[PBE] ordered Hg0.25Mg0.75S0.5Se0.5 in P1, triclinic: calculated E_gap = 1.5 eV
[r2SCAN] Fe2CaSi4O12 in C2, monoclinic, F_O (site 5 of 6), 1 in every 24 substituted (remark: not the ground state): substitutional energy = -0.2 eV
[WC] (001) rock-salt barium selenide surface in Fm-3m, cubic, film thickness 9.9 Å: calculated direct gap Eg,dir = 1.909 eV [experiment: bulk BaSe (NaCl type, Fm-3m): smallest direct gap = 3.66 eV (single crystal, 2 K, direct gap at X point)]
[PBE] Ag in C2/m, Pt substituting for Ag, 12.5% Pt: lattice parameter a = 4.105 Å, b-axis lattice constant = 4.108 Å, length of lattice vector c = 2.907 Å, average bond length at the dopant site (12 nearest neighbors) = 2.908 Å, ΔV/V (per-atom volumes) = -2.429 %
[LDA] Fe2Ni in P-3m1, (10-10) surface, 16.8 Å film (remark: doubtful): total magnetic moment per atom = 1.8 Bohr magnetons per atom
[r²SCAN+rVV10] 2H-lead iodide in P-3m1, trigonal, neutral Cu_i, 27-atom supercell at -3% (0001) epitaxial strain: calculated max. energy gap near EF = 1.220 eV, calculated ε(lowest unoccupied) − ε(highest occupied) = 0.000 eV [experiment: undoped PbI2 (P-3m1): band gap = 2.32 eV (298 K, direct)]
[PBE] Ga4Sb3P in P-43m: lattice parameter a = 6.037 Å
[HSE06@PBE] ordered Ga0.5Al1.5O3 in R3, rhombohedral, neutral v_O (site 2 of 2), 40-atom simulation cell: calculated max. energy gap near EF = 4.044 eV, calculated ε(lowest unoccupied) − ε(highest occupied) = 4.044 eV [experiment: Ga0.5Al1.5O3 (alloy, R-3c): band gap = 7.88 eV (film, XPS energy-loss onset)]